formula  space group  functional  cell volume per atom [Å³ per atom]  expt.
orthorhombic Be₂MgO₃  Cmc2₁  r2SCAN  8.2  -
triclinic Al₃Li₂Cs₂Cl₁₃  P1  r2SCAN+rVV10  26.8  -
EuTiTaO6  P312  r2SCAN  12.8  -
tetragonal CaHF  P4/nmm  r2SCAN  13.4  -
trigonal Ti₂SbTe₂  P-3m1  r2SCAN+D4  25.8  -
cubic TlMgLi₂  F-43m  PBE  20.1  TlMgLi2 (Fm-3m): volume = 19.68 Å³/atom (diffraction)
tetragonal PdKPS₄  P4₂/mnm  r2SCAN+rVV10  27.3  -
MoO2  Pbcn  r2SCAN+U  11.5  MoO2 (P21/c): volume = 10.96 Å³/atom (diffraction)
rhombohedral PbKF₃  R3c  r2SCAN+rVV10  18.6  -
orthorhombic VSO₃  Pnma  PBE  11.3  -
hexagonal GeSb₂Te₄  -  r2SCAN+rVV10  31.0  -
trigonal Nb₂Hf₂S₅  P3m1  r2SCAN+rVV10  17.4  -
orthorhombic CoBaN  Cmcm  r2SCAN  21.5  -
ScAlO3 perovskite  Pnma  HSE06  9.2  volume = 9.30 Å³/atom (diffraction)
tetragonal SrCsSb  P4/nmm  HSEsol  46.5  -
MoMn2Al2Si4  C222  r2SCAN  12.5  -